SrTe3 (P-421m)
functional: HSE06
calculated bandgap energy: 1.22 eV

PtTl2 (I4/mcm)
functional: r2SCAN
electrical resistivity at 300 K: 36.3 μΩ cm

scheelite-type LuVO4 (I41/a)
functional: r2SCAN
remark: without LO-TO splitting
highest Γ-point phonon frequency: 843 1/cm
experiment: highest zone-centre phonon = 830 cm⁻¹ (Raman)

LiLu2O2N (P-3m1)
functional: r2SCAN
remark: without LO-TO splitting
highest Γ-point phonon frequency: 618 1/cm

CsKPd2Se4 (C2221)
functional: r²SCAN+rVV10
density: 5.06 g/cm^3
signed distance to the hull of all other phases (positive above): 38 meV per atom
cohesive energy Ec: 3.47 eV/atom

TiPd3Zn2H (P4/mmm)
functional: PBEsol, harmonic
lowest Γ-point optical phonon frequency (PBEsol, negative if imaginary): 82 1/cm
ω_max(Γ) (PBEsol, no NAC): 1052 1/cm
PBEsol-calculated frequency of the lowest-lying cell-doubling phonon (negative for an unstable mode): 45 1/cm
largest imaginary phonon frequency from PBEsol (shown as negative, 0 if none): 0 1/cm
maximum phonon frequency (PBEsol): 1131 1/cm
average phonon frequency (PBEsol): 268 1/cm

BaGaSi (P6/mmm)
functional: r2SCAN
V/N: 27.1 Å³/atom

Bi2Mg2Te5 (P-3m1)
functional: r²SCAN+rVV10
V/N: 31.1 Å³/atom

WN2H (R3m)
functional: r2SCAN
density: 9.03 g/cm^3
cohesive energy Ec: 5.31 eV/atom
D(EF): 0.416 per eV per atom

InTaOF4 (C2)
functional: r²SCAN+rVV10
V/N: 15.6 Å³/atom

PdBi (P63/mmc)
functional: r2SCAN
phonon-limited resistivity at 300 K along the most conductive direction (r2SCAN): 10.39 μΩ cm
ratio of the largest to the smallest principal resistivity calculated with r2SCAN: 1.29
phonon-limited resistivity at 77 K from the Ziman formula (r2SCAN): 2.48 μΩ cm
temperature coefficient of the phonon-limited resistivity at 300 K in r2SCAN: 0.34 % per K
Drude relaxation time at 300 K (r2SCAN): 8.8 fs
plasma energy ħω_p (r2SCAN): 7.05 eV

LaReH9 (P-6m2)
functional: r2SCAN
density: 6.09 g/cm^3
signed distance to the hull of all other phases (positive above): -23 meV per atom
cohesive energy Ec: 3.22 eV/atom
D(EF): 0.17 per eV per atom

InVO4-V
functional: r2SCAN
electron density-of-states effective mass: 3.91 m0
electron effective mass in the lightest direction: 1.66 m0
largest principal value of the conduction-band effective mass tensor: 8.03 m0
CB to CB+1 separation ΔE at the CBM k-point: 0.71 eV
hole density-of-states effective mass: 2.13 m0
mh* along the lightest direction: 0.79 m0

Na3AuO (Pm-3m)
functional: HSE06
calculated Eg (direct): 1.80 eV
density: 4.88 g/cm^3
signed distance to the hull of all other phases (positive above): 51 meV per atom

Au3AsSe3 (R3c)
functional: r2SCAN
optical permittivity ε_opt: 11.03

HgReO4 (R-3)
functional: r²SCAN+rVV10
net magnetic moment μ: 0.00 μB per atom

AgTaO3 (R-3c)
functional: G0W0 with spin-orbit coupling
calculated bandgap energy: 3.59 eV

Zr2RuPt (Fm-3m)
functional: r²SCAN, for the best-conducting or the mean polarisation
lowest plasmon energy ħω_p (highest-conductivity or averaged polarization): 11.67 eV

CaPd2Sn (Fm-3m)
functional: r2SCAN
solar absorptance of a flat surface: 36 %
−ε1/ε2 at 633 nm: 0.05
633 nm reflectivity: 55 %
luminous transmittance in daylight (10 nm film): 37 %

RbHg2AsBr2 (P-4m2)
functional: r²SCAN+rVV10
electron density-of-states effective mass: 0.14 m0
electron effective mass in the lightest direction: 0.11 m0
largest principal value of the conduction-band effective mass tensor: 0.25 m0
CB to CB+1 separation ΔE at the CBM k-point: 2.28 eV
hole density-of-states effective mass: 3.20 m0
mh* along the lightest direction: 0.27 m0

CaMnO3 (R-3c)
functional: r2SCAN
max. atomic moment: 2.40 Bohr magnetons
magnetisation μ0M: 0.00 T
ferromagnetic stabilization energy relative to the lowest competing magnetic order: -54.2 meV per magnetic atom
experiment: CaMnO3 (perovskite, Pnma): ordered moment = 2.7 μB (for Mn, 97% of Mn as Mn4+)

RbAcHf2O6 (Pmn21)
functional: PBEsol
net magnetic moment μ: 0.00 μB per atom

Hg2GeSe (P-3m1)
functional: r²SCAN+rVV10
V/N: 24.5 Å³/atom

KScS2 (R-3m)
functional: r²SCAN+rVV10
lowest Γ-point optical vibrational wavenumber: 123 1/cm
highest phonon frequency at Γ with the non-analytical term correction: 380 1/cm